Computed values

crystal  symmetry  case  experiment  theory  remark  result
tetragonal Ni4Pt5  I4/mmm, #139  -  -  PET-OMat-S (machine-learned potential)  -  ΔHf -0.07 eV atom⁻¹
L12 AuCu3  Pm-3m, #221  substitutional Sb impurity at the Au site, on 1 of 8 sublattice sites  -  GAM  doubtful: it includes the strain energy of another functional's geometry  substitution energy -0.23 eV
tetragonal NbTi2Zn(100) slab  I4/mmm, #139  slab thickness = 5.9 Å  -  LDA (VWN)  -  theoretical band-gap energy 0.00 eV
ZnGeN2  R3m  (11-20) surface, 8.0 Å film  bulk ZnGeN2 (Pna21): band gap = 3.2 eV  LDA  -  theoretical lowest direct bandgap 0.449 eV
monoclinic Ga5Rh6Sc  C2/m, #12  substitutional Ge impurity at the Ga site (site 3 of 3), on 1 of 15 sublattice sites  -  HSE12  -  electronic density of states near the Fermi level (within about 0.4 eV) 0.252 states/eV per atom
rhombohedral NOZr3(0001) slab  R-3, #148  slab thickness = 15.6 Å  -  r2SCAN  -  electronic density of states near the Fermi level (within about 0.2 eV) 0.515 states/eV per atom
monoclinic PdRb2SSe  Cm, #8  -  -  r2SCAN  -  ΔHf -1.05 eV atom⁻¹
orthorhombic AsBi3Sc4  Cmmm, #65  neutral Bi-site vacancy (site 1 of 2), 32 atoms/cell  -  HSE06  -  electronic density of states near the Fermi level (within about 0.4 eV) 0.327 states/eV per atom
orthorhombic Ag5Al(010) slab  Cmmm, #65  slab thickness = 6.0 Å  -  r²SCAN+D4  -  electronic density of states near the Fermi level (within about 0.2 eV) 0.359 states/eV per atom
hexagonal lithium arsenide (Li3As)  P63/mmc, #194  (0001)-oriented surface, slab thickness = 3.9 Å  -  r2SCAN  -  EA 1.64 eV
delta-Sb2Te  -  -  a = 4.272, c = 17.633 Å  r²SCAN+D3(BJ)  -  length of lattice vector a 4.310 Å; length of lattice vector c 17.69 Å
monoclinic As4HfNi2Pd2TiZr  Pm, #6  neutral Hf-site vacancy, 44-atom supercell, referenced to the pure elements  -  PET-MAD-S 1.6 (machine-learned potential)  -  formation energy 2.73 eV